Simulation summary

AgCu2Al in #99, neutral Ag vacancy (V_Ag), periodic cell with 32 atoms by hybrid DFT (HSE06) → density of states within about 0.4 eV of the Fermi energy 0.228 states/eV per atom
Pd2AgCu3 in #123 by DFT (PBEsol) → E_form -0.06 eV atom⁻¹
Sr2MgTeO6 in #12 by DFT (r2SCAN) → lattice parameter a 9.693 Å, cell parameter along the b axis 5.596 Å, c 5.630 Å
InGaAl4As6 in #156, neutral Al vacancy (V_Al) (site 4 of 4), periodic cell with 48 atoms by DD-RSH-CAM (remark: doubtful: the moment doesn't fit the electron count, so bands are partly filled on this k-mesh) → calculated max. energy gap near EF 0.546 eV, calculated gap between the highest occupied and lowest unoccupied levels 0.000 eV, total spin magnetic moment of the cell 2 μ_B, largest on-site spin moment 0.329 μ_B
SrCu2SiS4 in I-42m, (100) surface, 12.3 Å film by hybrid DFT (HSE06) → calculated direct band gap 2.608 eV [measured: bulk SrCu2SiS4 (P31): smallest direct gap 3.4 eV (powder, diffuse reflectance)]
ScOCl in Pmmn, sheet, 1 layer by HSE06+D3 → EA 3.26 eV
ordered Sn0.25Ge0.75O2 in #5, Sb replacing Ge (Sb_Ge) (site 2 of 2), substitution level 1/6 by DFT (PBEsol) → lattice parameter a 7.220 Å, cell parameter along the b axis 6.787 Å, c 7.872 Å, average distance from the dopant site to its 4 nearest neighbors 1.988 Å, per-atom volume change ΔV/V0 4.528 %
Sc3FeSi3 in C2/m, Ni substituting for Fe, 1 in 6 by AM05 → density of states within about 0.4 eV of the Fermi energy 0.647 states/eV per atom